Simulation summary

Within MS-PBEl, MoCu4Al (space group No. 65) is found to have an average volume per atom of 12.7 Å3/atom.
Within MS1, Hf2TiSb (space group No. 123) is found to have an average volume per atom of 20.4 Å3/atom.
Within GFN1-xTB (tight binding), Ga5AlN6 (space group No. 65) (-1% (001) biaxial strain) is found to have an average volume per atom of 10.7 Å3/atom.
magnesium silicide (Mg2Si) (space group No. 225) was studied in r2SCAN, where its average volume per atom equals 21.2 Å3/atom. When it is measured, the volume is 21.22 Å³/atom (diffraction).
ZrInSi2 (space group No. 123) was studied in optB88-vdW, where its average volume per atom equals 18.8 Å3/atom.
Within PBEsol, InGa2NAs2 (space group No. 44) is found to have an average volume per atom of 19.9 Å3/atom.
Within LDA, InGaAs2 (space group No. 8) (+0.75% (001) biaxial strain) is found to have an average volume per atom of 25.1 Å3/atom.
Within PBEsol, LiTlCl2 (space group No. 63) (-3% (010) biaxial strain) is found to have an average volume per atom of 24.1 Å3/atom.
Within r2SCAN, zinc-blende ZnSe (space group F-43m) is found to have an average volume per atom of 22.7 Å3/atom. Experiment gives ZnSe (F-43m) a volume of 22.76 Å³/atom (diffraction).
Within PBEsol, Pt2Cu (space group No. 15) is found to have an average volume per atom of 14.0 Å3/atom.
W3PN2 (space group No. 155) was studied in r2SCAN, where its average volume per atom equals 11.9 Å3/atom.
Y3PdHg2 (space group No. 164) was studied in r²SCAN+SOC, where its average volume per atom equals 23.9 Å3/atom.
Na2ThP2 (space group No. 164) was studied in r2SCAN, where its average volume per atom equals 24.6 Å3/atom.
Pd2AuZn3 (space group No. 123) (under an applied pressure of 2.5 GPa) was studied in r2SCAN, where its average volume per atom equals 14.3 Å3/atom.
Within LDA, SrO (space group P63/mmc) is found to have an average volume per atom of 19.3 Å3/atom. When SrO (Fm-3m) is measured, the volume is 17.19 Å³/atom (298 K, diffraction).
ZnGaAsS (space group R3m) was studied in r2SCAN, where its average volume per atom equals 21.3 Å3/atom.
Within PET-OMAD-S (machine-learned potential), V4InC2As (space group No. 187) is found to have an average volume per atom of 12.3 Å3/atom.
Within LDA, MgHg3O4 (space group No. 139) is found to have an average volume per atom of 12.7 Å3/atom.
Cd4SSeTe2 (space group Cm) was studied in Stillinger-Weber (force field), where its average volume per atom equals 29.9 Å3/atom.
nickel dioxide (NiO2) (space group No. 186) was studied in rVV10 (remark: doubtful: it relaxed to a cell whose proportions differ from the given one's by over 8%), where its average volume per atom equals 10.0 Å3/atom.
Within HSE06, CaZn2AlSi (space group No. 44) is found to have an average volume per atom of 18.7 Å3/atom.
ZrTiSi2 (space group No. 38) was studied in HSE06, where its average volume per atom equals 16.1 Å3/atom.
Sn5SSe2Te2 (space group No. 160) was studied in PET-OMat-S (machine-learned potential), where its average volume per atom equals 29.3 Å3/atom.
Ga2Al2N3As (space group P3m1) (at 5 GPa) was studied in PET-MAD-S 1.6 (machine-learned potential), where its average volume per atom equals 12.7 Å3/atom.